First-principles data

r2SCANh run on potassium manganese antimonide (KMnSb) (Cmcm) finished: band gap calculated with the r2SCANh hybrid functional = 1.69 eV, r²SCANh direct–fundamental gap difference = 0.00 eV
r2SCANh run on NaCrGeS4 (Pm) finished: band gap calculated with the r2SCANh hybrid functional = 1.54 eV, r²SCANh direct–fundamental gap difference = 0.33 eV
r2SCANh run on TlCrGeS4 (P2/m) finished: band gap calculated with the r2SCANh hybrid functional = 1.17 eV, r²SCANh direct–fundamental gap difference = 0.45 eV
r2SCANh run on CuCrS2 (copper chromium disulfide) (R3m) finished: band gap calculated with the r2SCANh hybrid functional = 1.43 eV, r²SCANh direct–fundamental gap difference = 0.59 eV; vs measured: CuCrS2 (R3m): band gap = 0.83 eV (nanostructure, UV-vis-NIR absorption)